When TiPtS2Se2 in P3m1 is calculated with PBE+D3(BJ), the average volume per atom is 20.1 Å³/atom.
Experiment gives Si0.5Ge0.5 (alloy, amorphous) an optical gap of 1.45 eV (film, hydrogenated a-Si,Ge:H, about 50 at.% Ge, glow discharge, Tauc plot). When zincblende SiGe is calculated with HSE06, the calculated energy gap is 1.06 eV.
When W2SSe3 in Pmn2_1 is calculated with HSE06@PBE, the calculated minimum direct band gap is 1.655 eV.
When In3Ga2AlP6 in Cm (constrained to the In3Ga2AlAs6 lattice) is calculated with r2SCAN, the conduction-band effective mass is 0.06 m₀.
When HfZrCl8 in P2 (-1% biaxial strain in the (100) plane) is calculated with MACE-MPA-0+D3(BJ) (machine-learned potential), the average volume per atom is 27.7 Å³/atom.
We ran revPBE on a sheet of ReSTe (remark: doubtful: it includes the strain energy of another functional's geometry) and found that its E_form is 0.02 eV/atom.
When LuVO3 in Imma is calculated with SevenNet-l3i5 (machine-learned potential), the average volume per atom is 11.6 Å³/atom.
We ran PBEsol on HfSnGe2O8 in P2/m and found that its lattice parameter a is 4.621 Å, its lattice constant b is 3.052 Å, its c lattice constant is 9.241 Å, its mass density is 7.270 g cm⁻³, its mean distance to the closest neighbouring atom is 1.932 Å and its conventional unit-cell parameter β is 91.04 °.
When Ru3RhCo2Al6 in Cm (under biaxial strain of -3.6% in the (001) plane) is calculated with PET-OMat-S (machine-learned potential), the total energy per atom referenced to zero strain is 45.91 meV per atom and the average in-plane stress (tensile positive) is -17.12 GPa.
We ran CHGNet 0.3.0 (machine-learned potential) on ScTaV2Re2 in Imm2 (P = 12 GPa) and found that its average volume per atom is 15.4 Å³/atom.
We ran PBE on a sheet of As2SeS2 and found that its EA is 3.72 eV.
We ran PBE on Ta2NbMoCo8 in P3m1 (under uniaxial strain of +1.6% in the [0001] direction) and found that its density of states within about 0.4 eV of the Fermi energy is 1.503 states/eV per atom, its spin polarisation near the Fermi level is -12.33 %, its max. atomic spin moment ms is 1.104 μ_B, its total energy per atom referenced to zero strain is 3.004 meV per atom and its uniaxial stress (tension positive) is 4.672 GPa.
We ran PBEsol on Ga3PSb2 in Imm2 (under biaxial strain of -2.4% in the (010) plane) and found that its lowest zone-center optical phonon frequency (negative if imaginary) is 51.94 cm^-1.
We ran PBEsol on SiGe2C in R3m and found that its E_form is 0.47 eV/atom.
As measured, BaTiSi3O9 (P-6c2) has a volume of 13.31 Å³/atom (diffraction). We ran rigid-ion Morse (force field) on BaTiSi3O9 in P-6c2 and found that its average volume per atom is 13.8 Å³/atom.
When GeSi3 in P-4m2 is calculated with PBEsol, the calculated minimum direct band gap is 0.531 eV.
We ran PET-OMat-S (machine-learned potential) on CsHf2P2 in I4/mmm and found that its E_form is -0.74 eV/atom.
When HfZrO4 in P-4m2 (under uniaxial strain of +1.6% in the [001] direction) is calculated with PBEsol, the calculated minimum direct band gap is 4.349 eV.
Experimentally, HgTe (F-43m) has a volume of 34.01 Å³/atom (diffraction). We ran PBEsol on HgTe in P6_422 and found that its average volume per atom is 30.8 Å³/atom.
When Cs4NiGe2O7 in P-1 is calculated with r2SCAN, the net spin moment is 0.00 μB per atom.
As measured, ScIn3 (Pm-3m) has a volume of 22.18 Å³/atom (diffraction). When AuCu3-type ScIn3 in Pm-3m is calculated with r2SCAN, the average volume per atom is 22.6 Å³/atom.
We ran r2SCAN on SnSi4Ge5 in I-4 (under uniaxial strain of +2% in the [100] direction) and found that its conduction-band effective mass is 0.27 m₀.
When ε-Ag3Sn is calculated with MS2, the density of states within about 0.2 eV of the Fermi energy is 0.252 states/eV per atom.
We ran LDA on B5P2As2Sb in Imm2 and found that its conduction-band effective mass is 0.33 m₀.